Computed values

NiFeTiZrSb2 (space group R3m) was studied in HSE06 hybrid DFT, where its calculated smallest direct gap equals 1.79 eV and its calculated band gap in the presence of spin-orbit coupling equals 1.50 eV.
Within HSE06 hybrid DFT, Zn2Be3Ge2Si3N10 (space group Pmc21) is found to have a calculated smallest direct gap of 4.45 eV, a density of 4.65 g/cc and a formation energy ΔEcp relative to the most competing phases of 51 meV/atom.
Within HSE06 hybrid DFT, MgAl2SiN4 (space group Pc) is found to have a calculated smallest direct gap of 5.50 eV, a density of 3.22 g/cc and a formation energy ΔEcp relative to the most competing phases of 27 meV/atom.
Within HSE06 hybrid DFT, CdGe2O5 (space group Pbam) is found to have a calculated smallest direct gap of 3.76 eV and a calculated band gap in the presence of spin-orbit coupling of 3.74 eV.
Cr2TiO8 (space group P-3m1) was studied in HSE06 hybrid DFT, where its calculated smallest direct gap equals 2.78 eV.
Within HSE06 hybrid DFT, Al4BeB2O10 (space group Pc) is found to have a calculated smallest direct gap of 8.16 eV.
ordered Hg0.5Cd0.5P2 (space group F222) was studied in HSE06 hybrid DFT, where its calculated smallest direct gap equals 1.60 eV and its calculated band gap in the presence of spin-orbit coupling equals 0.69 eV.
Within HSE06 hybrid DFT, KGaTi3O8 (space group P2/m) is found to have a calculated smallest direct gap of 4.29 eV.
InMg2SbO6 (space group R3) was studied in HSE06 hybrid DFT, where its calculated smallest direct gap equals 4.17 eV.
K8OSe3 (space group I4/mmm) was studied in SCAN, where its calculated smallest direct gap equals 2.03 eV.
Within HSE06 hybrid DFT, RbNaIn2F6 (space group Pc) is found to have a calculated smallest direct gap of 4.84 eV and a calculated band gap in the presence of spin-orbit coupling of 4.60 eV.
MgBi2O6 (space group Pnma) was studied in HSE06 hybrid DFT, where its calculated smallest direct gap equals 1.77 eV. In the lab, MgBi2O6 (P42/mnm) shows a band gap of 1.8 eV (powder, optical band gap).